Computed values

- rhombohedral LaKTe2 (R-3m, #166): PET-OMAD-S (machine-learned potential) volume 37.7 Å³ per atom [experiment: volume 38.36 Å³/atom (diffraction)]
- cubic PtZrGe (F-43m, #216), biaxially strained by -1% in the (111) plane: SCAN calculated band gap 1.42 eV
- tetragonal NaCsS (P4/nmm, #129): DFT-LDA volume 27.6 Å³ per atom [experiment: volume 30.43 Å³/atom (diffraction)]
- beta-cristobalite SiO2 (I-42d, #122), biaxially strained by -3% in the (001) plane: DFT (PBE) calculated smallest direct gap 6.038 eV [experiment: unstrained SiO2 (P42/mnm): optical gap 8.75 eV (single crystal, 290 K, optical absorption threshold)]